Simulation summary

| formula | symmetry | case | lab value | method | remark | result |
|---|---|---|---|---|---|---|
| CuGaMg3Y3Zn | P3, no. 143 | neutral Y vacancy (V_Y), 27-atom supercell | - | GGA-PBEsol | - | DOS within ~0.4 eV of E_F 0.785 states/eV per atom |
| Nb | Cccm | (001) surface, 4.8 Å film | Nb (Im-3m): mean surface energy 2.21 J/m² (at melting point, in vacuum, zero creep) | r²SCAN | - | surface energy 2.12 J m-2 |
| Ge2Ta | P6_222, no. 180 | - | - | r²SCAN | - | DOS within ~0.4 eV of E_F 0.299 states/eV per atom |
| Y4SeS2 | R-3m | (10-11) surface, 13.3 Å film | - | r²SCAN | - | vacuum work function 3.43 eV |
| AtFPb | - | free-standing 2D crystal | - | HSE03 | - | CBM depth below vacuum 4.09 eV |
| NiAu2In | I4/mmm | - | - | GGA-PBEsol | - | B_0 155 GPa |
| BaFe2O6Sr | P4/mmm, no. 123 | - | - | HSE | - | maximum spin magnetic moment on a single atom 3.728 μB |
| V8Zn | I4/mmm | - | - | HSE | - | DOS within ~0.4 eV of E_F 0.861 states/eV per atom |
| Co8Ta3Ti | P-4m2, no. 115 | neutral Ta vacancy (V_Ta) (next to 12 Co and 4 Ta), supercell size: 24 atoms, reference: pure elements | - | MACE-MPA-0 (machine-learned potential) | - | ΔE_f 2.84 eV |
| Fe5Ni7 | Cmmm | - | - | PBEsol+DMFT | - | maximum long-time d-shell magnetic moment in the paramagnetic phase 2.271 μB; maximum equal-time d-shell moment 2.598 μB |
| CdMg3Te6Zn2 | Cm, no. 8 | - | - | GGA-PBEsol | - | heat of formation -0.59 eV per atom |
| GeTi2 | P4/nmm, no. 129 | (001) facet, film 14.2 angstroms in thickness | - | MACE-MPA-0 (machine-learned potential) | - | surface energy 1.55 J m-2 |
| MgHfCuZn | F-43m | - | - | r2SCAN+SOC | - | DOS within ~0.2 eV of E_F 0.373 states/eV per atom; mean carrier speed at the Fermi energy 6.678 10⁵ m/s |
| Ca3Se4Sn | P4/mmm, no. 123 | (110) facet, film 8.8 angstroms in thickness | - | GGA-PBEsol | - | ionization potential (IP) 3.94 eV |
| RuCuAl2 | Fm-3m | (110) surface, 8.4 Å film | - | GGA-PBEsol | - | calculated bandgap energy 0.00 eV |
| InNi2Sn4Y4 | P-1, no. 2 | neutral native In interstitial (In_i), supercell size: 33 atoms, reference: pure elements | - | r²SCAN | - | ΔE_f 1.67 eV |
| Ga2SSe | Cm, no. 8 | free-standing 2D crystal, 1-layer | - | HSE06+D3 | - | calculated bandgap energy 3.15 eV |
| SiV6W | Pm-3, no. 200 | Mo substituting for vanadium (Mo_V), substitution level 1/24 | - | r²SCAN | - | DOS within ~0.4 eV of E_F 0.843 states/eV per atom |
| AlBaZn2 | R-3m, no. 166 | neutral antisite Zn on the Al sublattice (Zn_Al), supercell size: 32 atoms, reference: pure elements | - | r2SCAN+rVV10+SOC | doubtful: it includes the strain energy of another functional's geometry | ΔE_f 0.03 eV |
| MnSeTe | P3m1, no. 156 | free-standing 2D crystal, 2L | - | DFT-LDA | - | total magnetic moment per atom 0.78 Bohr magnetons per atom |
| Fe2ScV | P4/mmm, no. 123 | - | - | DFT-LDA | doubtful | mean carrier speed at the Fermi energy 1.908 10⁵ m/s |
| MgO4Ru | P2_1/c, no. 14 | - | - | DFT-LDA | - | DOS within ~0.4 eV of E_F 0.652 states/eV per atom |
| CoMg4 | C2/c, no. 15 | - | - | DFT-LDA | - | total magnetic moment per atom 0.15 Bohr magnetons per atom |
| rhombohedral AlLaO3 | R-3c, no. 167 | In substituting for Al (In_Al), substitution level 1/8 | undoped AlLaO3 (R-3c): band gap 5.6 eV (single crystal, optical measurement) | HSE | - | calculated largest gap near E_F 5.746 eV; calculated energy gap between occupied and unoccupied states 5.746 eV |
| Al5SnSr5 | P-6m2, no. 187 | Hg substituting for Al (Hg_Al) (3-fold site), substitution level 1/20 | - | OFR2 | doubtful: it includes the strain energy of another functional's geometry | ΔE_sub -0.32 eV |
| PdPt2Ti2 | P4/mbm, no. 127 | neutral Ti vacancy (V_Ti), supercell size: 30 atoms, reference: pure elements | - | r2SCAN+SOC | doubtful: it includes the strain energy of another functional's geometry | ΔE_f 2.98 eV |
| Mo4SSe3Te4 | P1, no. 1 | neutral antisite Se on the Te sublattice (Se_Te) (site 1 of 4), 24-atom supercell | - | r2SCAN+rVV10 | - | average nearest-neighbor outward relaxation at the defect site -0.041 angstrom; max. displacement of host atoms 0.046 angstrom |
| CuNi3 | C2/m, no. 12 | (010) facet, film 3.7 angstroms in thickness | - | r²SCAN | - | surface energy 2.29 J m-2 |
| As4Be2GeSi | I-4, no. 82 | - | - | r²SCAN | - | ρ_calc 4.480 g/cm^3; ⟨d_NN⟩ 2.292 angstrom; unit-cell edge length a 5.371 angstrom; lattice parameter c 10.75 angstrom; average distance from As to its 4 nearest neighbors 2.329 angstrom |
| Al3PtSr | Fmm2, no. 42 | - | - | r²SCAN | - | DOS within ~0.4 eV of E_F 0.433 states/eV per atom; Voigt–Reuss–Hill shear modulus 41.06 GPa; aggregate Young's modulus Y (VRH) 105.4 GPa; Poisson's ratio (Voigt–Reuss–Hill average) 0.284; polycrystalline longitudinal elastic wave velocity v_l 4.837 km/s; transverse sound velocity v_t of the polycrystalline aggregate 2.658 km/s |
| AlCu2GaS2Se2 | C2, no. 5 | Cl substituting for S (Cl_S), x_Cl = 25% | - | DD-RSH-CAM | - | calculated largest gap near E_F 1.184 eV; calculated energy gap between occupied and unoccupied states 0.000 eV |
| AuPd2Sr4 | R-3m, no. 166 | - | - | GGA-PBEsol | - | DOS within ~0.4 eV of E_F 0.558 states/eV per atom |